| Compound | Symmetry | System | expt. | Functional | Remark | Result |
|---|---|---|---|---|---|---|
| monoclinic hafnium(IV) oxide | - | - | smallest direct gap 5.61 eV (monoclinic, powder, 300 K, diffuse reflectance) | PBE0@PBE | - | calculated smallest direct gap 6.707 eV |
| Sr2SbTaO6 | P4/mmm | - | - | PBEsol | doubtful: it includes the strain energy of another functional's geometry | formation energy -2.6 eV/atom |
| Cu3Li3PAs | P3m1 | - | - | MACE-MPA-0 (machine-learned potential) | - | volume 14 Å³/atom |
| Ca2ZrTiO4S2 | I4mm | - | - | MACE-MPA-0 (machine-learned potential) | - | formation energy -2.8 eV/atom |
| elpasolite Cs2NaLaCl6 | Fm-3m | - | - | PBEsol | - | volume 32 Å³/atom |
| Y2Zn3Sb4 | P-43m | at 1 GPa | - | PBEsol | - | calculated band gap 0.8 eV |
| Nb3Si | Pm-3m | - | - | PBEsol | without LO-TO splitting | highest zone-center phonon 286 cm-1 |
| CoScF5 | Cmcm | - | - | r2SCAN | - | calculated gap between filled and empty bands at the mesh's k-points, which can be wider than the band gap (0 if under 0.1 eV) 1.89 eV |
| spinel nickel orthogermanate | - | - | - | PBE+U | - | volume 10 Å³/atom |
| stannous sulfide | - | free-standing 2D crystal, +0.75% biaxial strain in its plane | - | r2SCAN | doubtful: it relaxed to a cell whose proportions differ from the given one's by over 8% | electron effective mass 0.28 m_e |
| In3GaTe2Se2 | F222 | at 3 GPa | - | PBEsol | - | volume 25 Å³/atom |
| γ-CuBr | F-43m | +1% biaxial strain in the (111) plane | - | PBEsol | - | lowest optical phonon at the zone centre (negative if imaginary) 141.8 cm⁻¹ |
| Ni6IrTb4Ge6 | Im-3m | - | - | PBE | - | volume 16 Å³/atom |
| Hf3SiO8 | Pmm2 | - | - | LDA | - | volume 10 Å³/atom |
| Si3Ge2Sn | P3m1 | - | - | PBE | - | lattice constant a 4.063 Å; lattice constant c 10.02 Å; density 4.034 g/cm³; mean distance to the nearest neighbour 2.456 Å |
| Tl3SbCl6 | Fm-3m | at 1.5 GPa | - | PET-OMat-S (machine-learned potential) | - | volume 34 Å³/atom |
| wurtzite zinc monoselenide | P6_3mc | - | ZnSe (F-43m): bulk modulus 62.4 GPa | PBEsol | - | bulk modulus 66 GPa |
| Y4Sb2Te3 | P-43m | - | - | r²SCANh | - | calculated band gap 0.5 eV |
| SnPbRb2Br6 | P4/mmm | - | - | PBE | - | hole mass (harmonic mean over directions) 0.110 m_e |
| Ga2Ni2N | P4/mmm | - | - | PBE | - | density of states within about 0.2 eV of the Fermi level 0.547 states/eV per atom |
| SnGeSiN4 | Cm | +0.5% biaxial strain in the (001) plane | - | PBEsol | - | electron effective mass 0.27 m_e |
| cubic double perovskite BiBa2SbO6 | - | - | volume 15.79 Å³/atom (diffraction) | r2SCAN | - | volume 16 Å³/atom |
| rhombohedral germanium(II) telluride | - | +3% biaxial strain in the (0001) plane, other dimensions held | - | PBEsol | - | energy relative to the unstrained cell 16.77 meV/atom; mean in-plane stress, positive in tension 3.287 GPa |
| Ca2ScVO6 | I4/m | -1% biaxial strain in the (001) plane | - | SevenNet-0 (machine-learned potential) | - | volume 12 Å³/atom |
| Ag3LiCl2Br2 | P4mm | - | - | PET-OMAD-S (machine-learned potential) | - | lowest optical phonon at the zone centre (negative if imaginary) -104.0 cm⁻¹ |
| Ga2AlP3 | P3m1 | P3m1 order with 17% unlike pairs | - | GFN1-xTB (tight binding) | - | volume 22 Å³/atom |
| Ga2Ge2Te5 | P-3m1 | - | - | rVV10 | - | density of states within about 0.2 eV of the Fermi level 0.450 states/eV per atom |
| lanthanum copper oxyselenide | P4/nmm | on the lattice of LaCuOTe | - | PBEsol | without LO-TO splitting | highest zone-center phonon 403 cm-1 |
| MgW | Cmmm | - | - | LDA | without LO-TO splitting | highest zone-center phonon 296 cm-1 |
| WHfN2 | P-3m1 | - | - | SevenNet-l3i5 (machine-learned potential) | - | elastic constant C44 76.13 GPa; Poisson's ratio (Hill average) 0.363; longitudinal speed of sound in a polycrystal 5.628 km/s; transverse speed of sound in a polycrystal 2.613 km/s; elastic Debye temperature 390.6 K |
| SnPt2Se6 | P-3m1 | - | - | optB88-vdW | doubtful: it includes the strain energy of another functional's geometry | formation energy -0.3 eV/atom |
| 4H-carborundum | - | started as P63mc | band gap 3.26 eV (4H, below 5 K) | rSCAN | - | calculated band gap 2.6 eV |